Calculated properties

According to r²SCAN+rVV10 with HSE06 band edges, cubic ZnTe(100) on a trigonal CaCd2As2(10-11) substrate, coincidence cell 3 has a valence band discontinuity ΔE_v (positive if higher in ZnTe) of -0.325 eV and a conduction band discontinuity ΔE_c (positive if higher in ZnTe) of 0.804 eV.

At the r²SCAN+rVV10 level, the cubic ScPt3(110)/cubic CdS(110) interface (remark: this method failed a lab check: work of separation) shows a work of separation W_sep of 2.08 J/m2.

According to r²SCAN+rVV10 with HSE06 band edges, Cmcm KCuO2(110) on P63/mmc MoS2(0001) has a valence band discontinuity ΔE_v (positive if higher in KCuO2) of -0.409 eV and a conduction band discontinuity ΔE_c (positive if higher in KCuO2) of 1.09 eV.

According to r2SCAN meta-GGA, Ge-doped Ni at 600 K has a grain boundary segregation free energy of -0.376 eV, a ΔE_seg (deepest site) of -0.467 eV and a solute misfit volume of 2.22 Å^3.

According to r²SCAN+rVV10 with HSE06 band edges, I-42d CdSiAs2(110) on R-3m NaInSe2(10-14) has a valence band discontinuity ΔE_v (positive if higher in CdSiAs2) of 1.42 eV and a conduction band discontinuity ΔE_c (positive if higher in CdSiAs2) of 1.09 eV.

According to r²SCAN+rVV10, the cubic Ta(110)/orthorhombic AlInN2(100) [wurtzite (11-20)] interface, coincidence cell 2 has a minimum distance across the interface d_min of 1.96 Å and an interface dipole Δ of 1.51 eV.

At the r²SCAN+rVV10 level, Ta(110) deposited on Ti2N(111) shows a work of separation W_sep of 4.06 J/m2, a work of adhesion W_ad (at most 2γ_metal) of 4.06 J/m2, an equilibrium contact angle of 65.1 ° and an interfacial distance of 1.16 Å.

At the r2SCAN meta-GGA level, intermetallic TiAl2 (space group Pnma) shows a V/N of 15.8 Å3/atom. In the lab, TiAl2 (Cmmm) shows a volume of 16.09 Å³/atom (diffraction).

According to r²SCAN+rVV10, the cubic Ta(100)/cubic CoSi(100) interface has a work of separation W_sep of 4.16 J/m2, a minimum distance across the interface d_min of 2.27 Å and a work function of Ta minus that of CoSi of -0.569 eV.

According to r²SCAN+rVV10, the cubic Ir(111)/cubic HfIr3(111) interface has a work of separation W_sep of 6.07 J/m2, a minimum distance across the interface d_min of 2.67 Å and a work function of Ir minus that of HfIr3 of 0.658 eV.

At the r²SCAN+rVV10 with HSE06 band edges level, tetragonal La2Pd2O5(110) on a trigonal MgO2H2(0001) substrate shows a valence band discontinuity ΔE_v (positive if higher in La2Pd2O5) of 2.34 eV and a conduction band discontinuity ΔE_c (positive if higher in La2Pd2O5) of -1.35 eV.

At the r²SCAN with hybrid band edges level, amorphous Ta0.9Al0.1O2.4/4H-SiC (remark: a learned potential made the glass; this method failed a lab check: barrier for electrons) shows a conduction band offset (Ta0.9Al0.1O2.4 relative to 4H-SiC) of 0.238 eV.

According to r²SCAN+rVV10, Au(111) deposited on rutile-structured GeO2(100) (remark: this method failed a lab check: a work of adhesion's change between two substrates) has a work of separation W_sep of 0.490 J/m2, a work of adhesion W_ad (at most 2γ_metal) of 0.490 J/m2 and an equilibrium contact angle of 127 °.

At the r²SCAN+rVV10 level, the orthorhombic LaFeO3(100)/cubic CeO2(110) interface shows a work of separation W_sep of 1.51 J/m2, a minimum distance across the interface d_min of 2.33 Å and an interface dipole Δ of 0.990 eV.

According to r²SCAN+rVV10, F-43m ZnTe(110) on I4mm Pb2ZrTiO6(110) [perovskite (100)] has a work of separation W_sep of 0.485 J/m2, a minimum distance across the interface d_min of 1.97 Å and an interface dipole Δ of 0.816 eV.

According to r²SCAN+rVV10, the hexagonal NbSi2(10-10)/orthorhombic CaBr2(110) interface has a minimum distance across the interface d_min of 2.72 Å and an interface dipole Δ of -0.611 eV.